1T-VSe$_2$, La at the vanadium position, site fraction 1/9
functional: r2SCAN
density of states within about 0.4 eV of the Fermi level: 0.549 states/eV per atom
spin polarisation near the Fermi level: 65.00 %
net spin moment of the cell: 8.008 μB
largest spin moment on one atom: 1.558 μB

tetragonal KN3 (I4/mcm)
functional: PET-OMat-S (machine-learned potential)
elastic constant C44: 9.11 GPa
Poisson's ratio (Hill average): 0.238
longitudinal speed of sound in a polycrystal: 4.324 km/s
transverse speed of sound in a polycrystal: 2.537 km/s
elastic Debye temperature: 323.0 K
expt.: C44 = 8.8 GPa (ultrasonic)